compound, space group, method, formation energy [eV/atom], measured
tetragonal yttrium dicarbide, I4/mmm, DFT (r2SCAN), -0.45, formation enthalpy -98.01 kJ/mol (High-temperature mass spectrometry of De Maria et al.)